Simulation summary

Within r2SCAN meta-GGA, CaMg2Bi2 (space group P-3m1) (-1.5% equibiaxial strain in (0001)) is found to have a calculated direct band gap of 1.267 eV.
GaAsO4 (space group I41/amd) was studied in DD-RSH-CAM, where its calculated direct band gap equals 5.412 eV.
Within TPSS, Cs2KLaCl6 (space group Fm-3m) is found to have a calculated direct band gap of 5.124 eV.
Al3PAsSb (space group Cm) (shear strain of +6.75% between the [010] and [001] directions) was studied in HSE06 hybrid DFT, where its calculated direct band gap equals 1.333 eV, its strain energy Es equals 15.19 meV/atom and its τ_shear equals 2.991 GPa.
Within AM05, Sc2ZnO4 (space group R3m) (at p = 8 GPa) is found to have a calculated direct band gap of 3.206 eV.
KAuI2 (space group P63/mmc) was studied in rSCAN, where its calculated direct band gap equals 3.415 eV.
CaIrO3-type MgGeO3 (-2% equibiaxial strain in (010)) was studied in DD-RSH-CAM, where its calculated direct band gap equals 6.969 eV. In experiments on unstrained MgGeO3 (Pbca), the optical gap is 5.68 eV (polycrystal, 295 K, diffuse reflectance).
Ca3S2Te (space group P-3m1) (ε_biax = -2.25% in the (0001) plane, all other strains zero) was studied in DFT-LDA, where its calculated direct band gap equals 1.853 eV.
AgAlS2 (space group R-3m) was studied in WC, where its calculated direct band gap equals 1.948 eV. In experiments on AgAlS2 (I-42d), the band gap is 3.19 eV (the energy of the direct band-edge exciton, at 300 K, by thermoreflectance spectroscopy, on a single crystal).
scheelite ScVO4 was studied in r2SCANh, where its calculated direct band gap equals 3.725 eV. Experimentally, ScVO4 (I41/amd) has an optical gap of 3.49 eV (77 K, lowest band of the luminescence excitation spectrum).
Within DFT-LDA, ordered In0.25Al0.75N (space group P3m1) (ε_biax = +2.4% in the (0001) plane, all other strains zero) is found to have a calculated direct band gap of 1.569 eV.
Cs2TeI4 (space group I4/mmm) was studied in HISS, where its calculated direct band gap equals 2.866 eV, its harmonic mean of the directional hole effective masses equals 4.513 mₑ, its Hill shear modulus equals 3.97 GPa, its E_VRH equals 9.90 GPa, its elastic tensor component C11 equals 12.19 GPa and its elastic tensor component C12 equals 3.37 GPa.
Within SCAN0, SrV2O6 (space group C2/m) (cell parameters taken from CaV2O6) is found to have a calculated direct band gap of 5.584 eV.
Within GW (G₀W₀@r2SCAN), KNaMgTe2 (space group I-4m2) is found to have a calculated direct band gap of 3.396 eV.
Within PBEsol0, ordered Mg0.25Zn0.75S (space group P-4m2) is found to have a calculated direct band gap of 4.096 eV. In the lab, Mg0.25Zn0.75S (alloy, P63mc) shows a band gap of 3.95 eV (film, 300 K, optical transmission).
Sr2HgO2Cl2 (space group C2/m) was studied in B3PW91, where its calculated direct band gap equals 5.658 eV.